crystal & space group & case & theory & remark & bulk modulus B [GPa] & experiment \\
\hline
Ba2AlGeP & P21/m & on the lattice of Ba2AlSnP & PBEsol & - & 21 & - \\
CuIn4 & Im-3m & - & PET-OMat-S (machine-learned potential) & - & 44 & - \\
K2HgSiTe4 & P4/nbm & P-42m order with 100% unlike pairs & SevenNet-0 (machine-learned potential) & - & 13 & - \\
VWAs$_{2}$ & Pmc2$_{1}$ & - & r2SCAN & - & 168 & - \\
GeSi4C4Sn & Cm & - & PET-MAD-S 1.6 (machine-learned potential) & - & 162 & - \\
C$_{20}$H$_{12}$N$_{4}$S$_{4}$ & C2/c & - & HSE06+D3(BJ) & doubtful: the cell isn't fully relaxed & 11 & - \\
rhenium diboride & P6$_{3}$/mmc & - & r2SCAN & - & 340 & ReB2 (hexagonal ReB2, P63/mmc): bulk modulus 360 GPa (synchrotron powder XRD in diamond anvil cell) \\
Ta$_{5}$Ir$_{4}$Pd & P4/mmm & - & PET-MAD-S 1.6 (machine-learned potential) & - & 222 & - \\
Ca$_{2}$VO$_{4}$ & I4/mmm & - & PBEsol & - & 162 & - \\
simple cubic arsenic & - & - & LDA & - & 86 & As (R-3m): bulk modulus 41.2 GPa (single crystal, single-crystal X-ray diffraction in helium at room temperature) \\
TaRh2Al5 & I4/mmm & - & PBEsol & - & 160 & - \\
TiTaNb & P3m1 & - & MACE-MPA-0 (machine-learned potential) & - & 147 & - \\
Cd2HgS3 & Cc & - & Stillinger-Weber (force field) & - & 63 & - \\
Cs$_{2}$SnClBr$_{5}$ & I4mm & - & PET-OMat-S (machine-learned potential) & - & 8 & - \\
Sr$_{2}$FeCuP$_{2}$ & P$\bar{6}$m2 & - & PET-OMat-S (machine-learned potential) & not the ground state & 67 & - \\
UAg$_{2}$Si$_{2}$ & I4/mmm & - & MACE-MPA-0 (machine-learned potential) & - & 109 & - \\